Simulation summary

Calculations on ZrHfBr5Cl (Cm) with rVV10 (remark: doubtful: it includes the strain energy of another functional's geometry) yield a heat of formation of -1.67 eV per atom.
Calculations on the (11-20) face of pilsenite (Bi4Te3) (R-3m) (thickness t = 6.7 Å) with PBE+D3(BJ) yield a theoretical band gap of 0.00 eV.
With r2SCAN+rVV10, we obtain for a Pt dopant on an Ag site (Pt_Ag) (site 3 of 4) in AuAg9In2 (P4/mmm) (with 5.56% platinum) (remark: doubtful) a density of states within about 0.4 eV of the Fermi energy of 0.262 states/eV per atom.
With DFT-PBEsol, we obtain for a (10-10)-oriented ZrTi2N3 surface (P-3m1) (thickness t = 5.3 Å) a surface energy of 2.99 J m-2.
Calculations on a two-dimensional crystal of Bi4Sb2Te9 (C2/m) (1 monolayer) with HSE06@PBE yield a theoretical band gap of 1.27 eV.
Calculations on Mg (Cmcm) with DFT-PBE yield a density of states within about 0.4 eV of the Fermi energy of 0.412 states/eV per atom, a direction-averaged Drude plasma frequency of 7.690 eV and a mean ρ0 × λ over crystal directions of 9.698 10⁻¹⁶ Ω m².
With GFN1-xTB (tight binding), we obtain for Sn7Si (I-42m) (remark: doubtful: the cell and its end members may not have kept one structure) a ΔH_mix from the I41/amd end members Sn and Si of -208.3 meV per atom.
Calculations on a neutral vacant N site (Vac_N) (site 1 of 3) in Sc3InN4 (Fmmm) (32-atom supercell, referenced to the pure elements) with DFT-PBE yield an E_f of 2.06 eV.
With DFT-r2SCAN, we obtain for a Sb dopant on a S site (Sb_S) (next to 5 S, 2 W and 2 Zr) in ZrWS4 (Pc) (with 12.5% antimony) a density of states within about 0.4 eV of the Fermi energy of 0.460 states/eV per atom.
With DFT-PBEsol, we obtain for a neutral vacant Si site (Vac_Si) (10-fold site) in Ta5Si3 (Fmmm) (32-atom supercell, Si-rich conditions) (remark: doubtful) an E_f of 4.46 eV.
Calculations on ScGaO3 (R3c) with MACE-MPA-0+D3(BJ) (machine-learned potential) yield a heat of formation of -2.89 eV per atom.
Calculations on a two-dimensional crystal of Ti2Sn2S4TeSe3 with DFT-PBE (remark: doubtful) yield a work function Φ of 5.76 eV.
With PBE+D3(BJ), we obtain for a two-dimensional crystal of InGaSe2 (R3m) (3-layer stack) (remark: doubtful) an ionisation energy of 5.63 eV.
With HSE06@PBE, we obtain for a two-dimensional crystal of YBiI6 (R3) (2-layer stack) a theoretical direct band gap of 3.862 eV.
Calculations on hcp Ni (P63/mmc) with DFT-PBE yield a V/N of 10.9 Å³/atom. Measurements on Ni (Fm-3m) find a volume of 10.94 Å³/atom (diffraction).
With DFT-PBE, we obtain for BaI2 (P-62m) a theoretical width of the largest electronic gap close to EF of 3.038 eV and a theoretical energy separation between the highest filled and lowest empty states of 3.038 eV.
With DFT-PBEsol, we obtain for TaNbC2 (P3m1) a density of states within about 0.4 eV of the Fermi energy of 0.745 states/eV per atom.
With DFT-PBE, we obtain for a two-dimensional crystal of FeS a density of states within about 0.4 eV of the Fermi energy of 0.579 states/eV per atom.
Calculations on a (11-20) film of Ga2NAs (about 7 Å thick (on the ordered crystal's own axes), with Sb for the outermost As) with DFT-HSE06 yield a theoretical direct band gap of 1.209 eV.
Calculations on Hf4ZrC4N (Imm2) with rev-vdW-DF2 yield a V/N of 12.4 Å³/atom.
Calculations on the (10-10) surface of wurtzite InN (P63mc) (9.3 Å film) with DFT-PBEsol yield a theoretical direct band gap of 0.485 eV. Experiment gives bulk InN (wurtzite, P63mc) a band gap of 0.7 eV (298 K, approximate).
Calculations on a two-dimensional crystal of gamma-GaSe (1 monolayer) with r2SCAN+D3(BJ) yield a cleavage energy Ecl of 0.26 J m-2.
With DFT-PBE, we obtain for a (010) surface slab of WRuO4 (t_film ≈ 14 Å, surface ∥ parent {110}_tet, S replacing the outermost O) (remark: doubtful) a work function Φ of 4.96 eV.
Calculations on a (0001)-oriented corundum-type Ga2O3 surface (thickness t = 9.0 Å) with DFT-PBEsol yield an E_vac − E_CBM of 4.06 eV. When Ga2O3 (β) is measured, the electron affinity is 4 eV (bulk).